Computed values

Al$_{3}$YN$_{4}$ in Cmmm, orthorhombic / PBE / lowest zone-center optical phonon frequency (negative if imaginary) 129.9 1/cm / relative permittivity ε$_{r}$ (electronic contribution, averaged over directions) 6.926
BiSbSe$_{4}$ in Cmcm, orthorhombic / HSE06 / computed E$_{g}$ (direct) 1.067 eV
ordered Al$_{0.5}$In$_{1.5}$O$_{3}$ in Pm, monoclinic / PBE (remark: doubtful: it includes the strain energy of another functional's geometry) / formation energy from the elements -1.7 eV/atom
BiScO3 in Pnma, +3% uniaxial strain along [100] / PBEsol / atomic volume 13 A^3/atom [experimental value: unstrained BiScO3 (C2): volume = 13.73 Å³/atom (diffraction)]
AlIrCo$_{2}$ in C2/m, monoclinic, on the lattice of Co2NiAl / PBE / N(E) within ~0.2 eV of E$_{F}$ 0.925 states/eV per atom / average electron speed at the Fermi level 2.818 10⁵ m/s
BiZnK$_{4}$As in R3m, rhombohedral / PBE / G$_{VRH}$ 5.74 GPa / isotropic Young's modulus in the Voigt–Reuss–Hill (VRH) scheme 14.97 GPa / second-order elastic constant C$_{11}$ 23.02 GPa / second-order elastic constant C$_{12}$ 7.61 GPa / second-order elastic constant C$_{13}$ 5.35 GPa
ordered In$_{0.25}$Ga$_{0.25}$Al$_{0.5}$N in P$\bar{4}$2m, tetragonal, at 7.5 GPa / optB86b-vdW / atomic volume 12 A^3/atom
Ge3SiO8 in P2/m, -1% biaxial strain in the (100) plane / PW91 / conduction-band effective mass 0.27 m0
Cd$_{3}$S$_{2}$Se in R3, rhombohedral / r²SCAN / conduction-band effective mass 0.13 m0
Cr$_{3}$CoLi$_{2}$O$_{8}$ in P$\bar{1}$, triclinic / PBE+U / net magnetization 0.5 Bohr magnetons per atom
PdAgSi$_{2}$ in Cmcm, orthorhombic / PET-OMat-S (machine-learned potential) / formation energy from the elements -0.1 eV/atom
baddeleyite-type titanium(IV) oxide in P2$_{1}$/c, monoclinic / PBEsol / bulk modulus K 197 GPa [experimental value: bulk modulus = 290 GPa (powder, high-pressure X-ray diffraction)]
Zr$_{2}$CN in P$\bar{3}$m1, trigonal / r²SCAN / lowest zone-center optical phonon frequency (negative if imaginary) 182.6 1/cm
NiAs2 in C2/c / PBEsol / lowest zone-center optical phonon frequency (negative if imaginary) 39.75 1/cm
AlSc$_{2}$N$_{3}$ in C2/m, monoclinic, -4.5% uniaxial strain along [100], other dimensions held / WC / computed E$_{g}$ (direct) 0.904 eV
GeSi2Sb4 in P21/m / PET-OMat-S (machine-learned potential) / atomic volume 33 A^3/atom